formula & space group & system & theory & remark & calculated band gap Eg [eV] & experiment \\
\hline
cubic tungsten dinitride & Fd-3m, No. 227 & uniaxially strained by +4.5% along [001], zero transverse strain & GW (G₀W₀@PBE) & - & 0.7 & - \\
orthorhombic Cr2 I2 O1 S1 & Pmm2, No. 25 & under 3 GPa & rev-vdW-DF2 & doubtful: the gap is so narrow that the bands may be crossed or inverted & 0.0 & - \\
cubic perovskite lanthanum aluminate & - & +1.5% equibiaxial strain in (111) & HSE & - & 4.7 & unstrained LaAlO3 (perovskite): band gap = 5.6 eV (d-state bandgap) \\
Cd2PI & P3m1 & - & HSE & - & 0.7 & - \\
tetragonal ordered InSb0.5As0.5 & P-4m2, No. 115 & +3% strain applied along the [001] axis & HSE & - & 0.0 & InSb0.5As0.5 (alloy, zinc blende, F-43m): band gap = 0.11 eV (film, 5 K, magneto-infrared transmission) \\
tetragonal ordered Sn0.125Si0.875 & I-42m, No. 121 & - & GGA-PBE & - & 0.4 & - \\
trigonal Li1 S2 Sc1 & P3m1, No. 156 & +1.5% equibiaxial strain in (0001) & vdW-DF-cx & - & 0.9 & - \\
orthorhombic Mg1 O5 Zr2 & Cmcm, No. 63 & - & GGA-PBE & - & 4.4 & - \\
trigonal ordered Hg0.5Mg0.5S & P3m1, No. 156 & +1% strain applied along the [0001] axis & GW (G₀W₀@PBE) & - & 1.4 & - \\
tetragonal Ba2 Hf3 O9 Sr1 & P4/mmm, No. 123 & - & r²SCAN & - & 4.2 & - \\
CaCu5-type LaCo5 & P6/mmm & +2% biaxial strain in the (0001) plane & r2SCAN+rVV10 & - & 0.0 & - \\
orthorhombic Ge6 Pb1 Si1 & Amm2, No. 38 & - & GFN1-xTB (tight binding) & - & 0.0 & - \\
trigonal S1 Se3 Sn1 Zr1 & P3m1, No. 156 & -1.2% equibiaxial strain in (0001) & r2SCAN+D3(BJ) & - & 0.8 & - \\
trigonal Al2 Lu1 O6 Y1 & P-3m1, No. 164 & +3.6% strain applied along the [0001] axis & HSE06@PBE & - & 5.4 & - \\
tetragonal Ba1 Ca1 O6 Ti2 & P4/mmm, No. 123 & keeping the BaSrTi2O6 lattice & HSEsol & - & 3.2 & - \\
spinel zinc indate & Fd-3m, No. 227 & - & PBE+D3 & doubtful & 1.2 & - \\
hexagonal Fe1 Nb1 Se4 & P-6m2, No. 187 & +1.5% strain applied along the [11-20] axis & rev-vdW-DF2 & - & 0.0 & - \\
tetragonal ordered Zn0.8Hg0.2S & I-4m2, No. 119 & - & PBE0 & - & 2.9 & - \\
8H-silicon carbide & - & -1.6% strain applied along the [1-100] axis & GFN1-xTB (tight binding) & - & 2.0 & unstrained SiC (8-layer polytype, P63mc): band gap = 2.8 eV (optical) \\
cubic perovskite barium titanate & - & - & GW (G₀W₀@PBE) & - & 3.1 & band gap = 3.41 eV (thermal gap from high-temperature equilibrium conductivity (above 600 C), conductivity minimum vs PO2) \\
orthorhombic Co5 Pd1 & Amm2, No. 38 & - & GGA-PBEsol & - & 0.0 & - \\
tetragonal Bi2 O1 Sr4 & I4/mmm, No. 139 & - & GGA-PBEsol & - & 0.8 & - \\
orthorhombic O6 Pt3 Zn1 & Cmmm, No. 65 & +1% strain applied along the [100] axis & revTPSS & - & 0.3 & - \\
CuSn3O4 & P4mm & +1% biaxial strain in the (001) plane & DFT-LDA & - & 0.0 & - \\
monoclinic bismuth bromide & P21/c, No. 14 & - & HSE06@PBE & - & 3.4 & - \\
ZrSn3S8 & C2/m & - & DFT-LDA & doubtful: the gap is so narrow that the bands may be crossed or inverted & 0.0 & - \\
orthorhombic N3 Ta1 V1 W1 & Amm2, No. 38 & -1.2% strain applied along the [001] axis & TPSS & - & 0.0 & - \\
orthorhombic O4 Ti1 V1 & Pmn21, No. 31 & - & GGA-PBE & - & 0.0 & - \\
tetragonal Hf1 O8 Si2 Zr1 & I-4, No. 82 & - & HSE06@PBE & - & 6.4 & - \\
HfZrGe2O8 & I-4 & -3% biaxial strain in the (001) plane & HSE06@PBE & - & 6.2 & - \\
hexagonal ordered Sn0.5Si0.5C & P63mc, No. 186 & +4.5% shear, axes [1-100] and [0001] & GW (G₀W₀@PBE) & - & 1.6 & - \\
rhombohedral ordered HgS0.2Se0.8 & R3m, No. 160 & +2% strain applied along the [0001] axis & GGA-PBEsol & - & 0.0 & - \\